Calculated properties

We ran SevenNet-0+D3(BJ) (machine-learned potential) on LaAgSTe [P2₁/c] and found that its mean atomic volume is 24.3 Å³ per atom.
We ran rigid-ion Morse (force field) on TiSi₃O₈ [P3m1] (+1.5% biaxial strain in the (10-10) plane) and found that its mean atomic volume is 18.7 Å³ per atom.
We ran MACE-MPA-0 (machine-learned potential) on AlTaO4 [P-4m2] (at 1.5 GPa) and found that its mean atomic volume is 10.1 Å³ per atom. In the lab, AlTaO4 (C2/m) at ambient pressure shows a volume of 11.73 Å³/atom (diffraction).
When WMoRu6 [P-6m2] (+2% uniaxial strain along [0001]) is calculated with PET-OMAD-S (machine-learned potential), the mean atomic volume is 13.9 Å³ per atom.
When Al₂AsSb [R3m] is calculated with PET-OMat-S (machine-learned potential), the mean atomic volume is 26.8 Å³ per atom.
When BST50 [Amm2] (+1.2% biaxial strain in the (001) plane) is calculated with DFT (PBEsol), the mean atomic volume is 12.4 Å³ per atom.
We ran PET-OMat-S+D3(BJ) (machine-learned potential) on K₅SrCaP₃ [I4̄m2] and found that its mean atomic volume is 31.4 Å³ per atom.
We ran DFT-LDA on Ge₂BiGaS₅ [P3m1] and found that its mean atomic volume is 19.8 Å³ per atom.
When Gd₂Au₆Zn₃ [R3̄c] is calculated with PBE+U, the mean atomic volume is 19.9 Å³ per atom.
We ran DFT (PBE) on HfZr4CN4 [R3m] (+3% biaxial strain in the (0001) plane) and found that its mean atomic volume is 12.7 Å³ per atom.
We ran LAK on Ba₂LaRuO₆ [P1̄] (+2% uniaxial strain along [100]) and found that its mean atomic volume is 16.2 Å³ per atom. When unstrained Ba2LaRuO6 (P-1) is measured, the volume is 15.59 Å³/atom (diffraction).
We ran MACE-MPA-0 (machine-learned potential) on GeTiO₄ [Pmmm] and found that its mean atomic volume is 10.2 Å³ per atom.
When Li₂Br₃ [R3̄c] is calculated with DFT (PBEsol), the mean atomic volume is 22.2 Å³ per atom.
When Cd₄Mg₄Te₇Se [P3m1] is calculated with DFT (PBEsol), the mean atomic volume is 33.0 Å³ per atom.
We ran DFT (PBE) on AlCu [R3̄m] and found that its mean atomic volume is 14.0 Å³ per atom. When AlCu (C2/m) is measured, the volume is 14.03 Å³/atom (diffraction).
We ran PET-OMat-S (machine-learned potential) on cubic SrTiO3 [Pm-3m] (+3% biaxial strain in the (001) plane) and found that its mean atomic volume is 12.8 Å³ per atom. In the lab, unstrained SrTiO3 (Pm-3m) shows a volume of 11.91 Å³/atom (diffraction).